First-principles data

We ran r²SCAN on La3Ga5ZrO14 [P321] (remark: without LO-TO splitting) and found that its top optical phonon is 752 cm-1.

When AgSbS2 [R-3m] is calculated with r²SCAN+rVV10 (remark: without LO-TO splitting), the top optical phonon is 255 cm-1.

We ran r²SCAN on orthorhombic CsLuF$_{4}$ [Cmcm, no. 63] (remark: without LO-TO splitting) and found that its top optical phonon is 536 cm-1.

We ran r²SCAN on orthorhombic NaClO$_{4}$ [Cmcm, no. 63] (remark: without LO-TO splitting) and found that its top optical phonon is 1161 cm-1.

When tetragonal Rb$_{2}$TeI$_{2}$Br$_{4}$ [I4/m, no. 87] is calculated with r²SCAN+rVV10 (remark: without LO-TO splitting), the top optical phonon is 182 cm-1.

When rhombohedral KF$_{3}$ [R$\bar{3}$m, no. 166] is calculated with HSE06 (remark: without LO-TO splitting), the top optical phonon is 503 cm-1.

We ran r²SCAN+rVV10 on orthorhombic Bi$_{2}$O$_{2}$S [Cmce, no. 64] (remark: without LO-TO splitting) and found that its top optical phonon is 544 cm-1.

We ran r²SCAN on Na2ScIO6 [R-3] (remark: without LO-TO splitting) and found that its top optical phonon is 819 cm-1.

We ran r²SCAN+D4 on alpha-ZrNI (remark: without LO-TO splitting) and found that its top optical phonon is 634 cm-1.

When Na3Sc(BO3)2 [P21/c] is calculated with r²SCAN (remark: without LO-TO splitting), the top optical phonon is 1396 cm-1.

When orthorhombic LiScSe$_{2}$ [Pmmn, no. 59] is calculated with r²SCAN (remark: without LO-TO splitting), the top optical phonon is 286 cm-1.

When triclinic Li$_{4}$MoO$_{5}$ [P$\bar{1}$, no. 2] is calculated with HSE06 (remark: without LO-TO splitting), the top optical phonon is 852 cm-1.

As measured, CaCN2 (R-3m) has a highest zone-centre phonon of 2031 cm⁻¹ (powder, IR absorption). When rhombohedral CaCN$_{2}$ [R$\bar{3}$m, no. 166] is calculated with HSE06 (remark: without LO-TO splitting), the top optical phonon is 2089 cm-1.

When orthorhombic KF$_{5}$ [Imm2, no. 44] is calculated with r²SCAN+rVV10 (remark: without LO-TO splitting), the top optical phonon is 789 cm-1.

When tetragonal LiBiSe$_{2}$ [I4$_{1}$/amd, no. 141] is calculated with r²SCAN+rVV10 (remark: without LO-TO splitting), the top optical phonon is 189 cm-1.

When NaSrP [P4/nmm] is calculated with r²SCAN (remark: without LO-TO splitting), the top optical phonon is 234 cm-1.

We ran r²SCAN+rVV10 on Cs2SiAs2 [Ibam] (remark: without LO-TO splitting) and found that its top optical phonon is 409 cm-1.

When orthorhombic RaPb$_{2}$F$_{6}$ [Immm, no. 71] is calculated with r²SCAN+rVV10 (remark: without LO-TO splitting), the top optical phonon is 317 cm-1.

When monoclinic Bi$_{2}$ZnPdO$_{6}$ [P2$_{1}$/c, no. 14] is calculated with r²SCAN (remark: without LO-TO splitting), the top optical phonon is 580 cm-1.

We ran r²SCAN on LiZnPS4 [I-4] (remark: without LO-TO splitting) and found that its top optical phonon is 548 cm-1.

We ran r²SCAN+rVV10 on orthorhombic RuOsGe$_{3}$ [Pnc2, no. 30] (remark: without LO-TO splitting) and found that its top optical phonon is 328 cm-1.

When monoclinic CaC$_{4}$O$_{4}$ [C2/m, no. 12] is calculated with r²SCAN (remark: without LO-TO splitting), the top optical phonon is 1843 cm-1.

Measurements on Li2ZnCl4 (Fd-3m) find a highest zone-centre phonon of 291 cm⁻¹ (powder, FT-Raman spectroscopy). We ran r²SCAN+rVV10 on tetragonal Li$_{2}$ZnCl$_{4}$ [I$\bar{4}$2m, no. 121] (remark: without LO-TO splitting) and found that its top optical phonon is 366 cm-1.

We ran r²SCAN on hexagonal FrLaO$_{2}$ [P6$_{3}$/mmc, no. 194] (remark: without LO-TO splitting) and found that its top optical phonon is 425 cm-1.